DFT results

GAM run on AuPdZr2 [P4/mmm, #123] finished: density of states within about 0.2 eV of the Fermi level = 1.101 states/eV per atom, mean Fermi velocity = 4.657 10⁵ m/s, Drude plasma energy (mean over directions) = 6.142 eV, Drude plasma energy (in the basal plane) = 6.336 eV, Drude plasma energy (along c) = 5.736 eV, resistivity times mean free path, ρλ (mean over directions) = 6.895 10⁻¹⁶ Ω m²
PBEsol run on InRb2CsBr4 [P2/m, #10], +2.4% uniaxial strain along [010] finished: energy relative to the unstrained cell = 0.815 meV/atom, uniaxial stress, positive in tension = 0.274 GPa
PBEsol run on CsCd4P2As [P4/mmm] finished: energy of formation = -0.2 eV/atom
PBEsol run on YLaO3 [P2_1/m, #11] finished: energy relative to the Pnma structure = 61.26 meV/atom
DD-r2SCANH run on AlGaInYN4 [Pm, #6] finished: computed smallest direct gap = 2.965 eV
r²SCAN run on Mg3BN3 [P4/mmm, #123], -2.4% uniaxial strain along [001] (remark: doubtful) finished: lattice thermal conductivity along the c axis at 300 K = 9.223 W/(m K)
SevenNet-0+D3(BJ) (machine-learned potential) run on Zn3MgSi2O8 [Cm, #8] finished: energy of formation = -2.1 eV/atom
GFN1-xTB (tight binding) run on ordered Ga0.4Al0.6P [Imm2, #44] finished: volume = 22 Å³/atom
PBEsol run on RuYK2O6 [Fm-3m, #225] finished: bulk modulus = 130 GPa
HSE06 run on Ga2Au2ScLa [C2/m, #12] finished: volume = 21 Å³/atom
WC run on Cu2HfMg [P4/mmm, #123] finished: density of states within about 0.2 eV of the Fermi level = 0.664 states/eV per atom, mean Fermi velocity = 4.404 10⁵ m/s
PET-OMat-S+D3(BJ) (machine-learned potential) run on Ba4Li3AgSb4 [Imm2] (remark: without LO-TO splitting) finished: top optical phonon = 360 cm-1
optB88-vdW run on Hf3S2Se3Te [P3m1, #156], -0.8% biaxial strain in the (0001) plane finished: density of states within about 0.2 eV of the Fermi level = 0.184 states/eV per atom
PBEsol run on BaAs3 [C2/m, #12] finished: volume = 27 Å³/atom
r²SCAN run on CdZn2Mg2S5 [Cm, #8] finished: hole mass (harmonic mean over directions) = 0.702 m_e, highest zone-centre vibration of the computed cell = 367.1 cm⁻¹, energy of mixing from Mg2Zn3S5 and Mg2Cd3S5 in the Imm2 structure = 4.152 meV/atom
r²SCAN run on MoPAs [Cmc21], -1.5% biaxial strain in the (001) plane (remark: without LO-TO splitting) finished: top optical phonon = 453 cm-1
r²SCAN run on PbLi2Cl4 [C2/m, #12] finished: lowest optical phonon at the zone centre (negative if imaginary) = 38.49 cm⁻¹, mean electronic relative permittivity = 3.024, long-wavelength refractive index (mean over directions) = 1.739
MACE-MPA-0 (machine-learned potential) run on AuAg3Se2 [R-3c, #167] finished: energy of formation = -0.1 eV/atom; vs measured: AuAg3Se2 (I4132): formation enthalpy = -77.17 kJ/mol (powder, 298.15 K, EMF of solid-state galvanic cells)
LAK run on NiSiGe [F-43m, #216] finished: computed band gap = 0.0 eV
r²SCAN run on Hg2Cd4Se2TeS3 [C2, #5], at 2 GPa finished: volume = 27 Å³/atom
PBEsol run on MgSe [R3m], -1.6% uniaxial strain along [1-100] (remark: without LO-TO splitting) finished: top optical phonon = 310 cm-1
PBEsol run on SrSb [Immm] finished: volume = 38 Å³/atom
r2SCAN+rVV10 run on SrPb2F6 [Immm] finished: energy of formation = -3.2 eV/atom
PBEsol run on ZrNi2Cu [P4/mmm] finished: energy of formation = -0.3 eV/atom